Calculated properties

Crystal, Space group, System, Theory, Remark, Result, experiment
MgZn₇S₇Te, No. 1, "point defect V_Zn× (site 3 of 7), relative to the pure elements, supercell of 32 atoms", PBEsol, -, energy of formation 2.30 eV, -
AgNCO, No. 11, "point defect Ni_Ag, 1/8 substitution", rVV10, -, substitution energy E_sub 0.60 eV, -
YSc₃Sb₄, No. 65, "point defect Zr_Sc (site 1 of 2), 1/12 substitution", MACE-MPA-0 (machine-learned potential), -, substitution energy E_sub 0.56 eV, -
BaGe₇P₁₂, No. 148, -, r2SCAN, -, heat of formation -0.22 eV per atom, -
Cu₂ZnAlSe₄, No. 121, "point defect Seᵢ×, 32 atoms per supercell", r2SCAN, -, density of states within about 0.4 eV of the Fermi energy 0.469 states/eV per atom, -
Ru₂Ir₂Co, No. 160, -, HSE06, -, density of states within about 0.2 eV of the Fermi energy 0.683 states/eV per atom; spin polarisation of the electronic states near the Fermi level -2.70 %; largest atomic spin magnetic moment 2.215 μ_B, -
MgIn6Sn2, P-3m1, "(0001) surface, 9.9 Å film", HSE06, doubtful: it includes the strain energy of another functional's geometry, surface energy γ 0.48 J/m2, -
Cs₂CoSe₂F, No. 164, -, r2SCAN+rVV10, doubtful: a label or description may not fit the structure that was computed, average electron effective mass 0.77 m_e, -
AlB2-type CrB₂, -, -, BLYP+SOC, -, density of states within about 0.2 eV of the Fermi energy 0.865 states/eV per atom; largest atomic spin magnetic moment 0.818 μ_B; maximum absolute m_orb over all atomic sites 0.015 μ_B, "ordered moment 0.5 μB (for Cr, in a cycloidal order, by neutron scattering, on a very thin sample)"
TiAl, No. 51, "point defect Mo_Ti (next to 6 Al and 6 Ti), 1/16 substitution", PBEsol, -, substitution energy E_sub 0.05 eV, -
CuPt-ordered In₂PAs, -, "(112̄0) face, 4.2-Å-thick slab", WC, -, VBM depth below vacuum 5.20 eV, -
Ta3ZnC2, P63/mmc, "N substituting for C, 1 in 16", TM, -, density of states within about 0.4 eV of the Fermi energy 0.409 states/eV per atom, -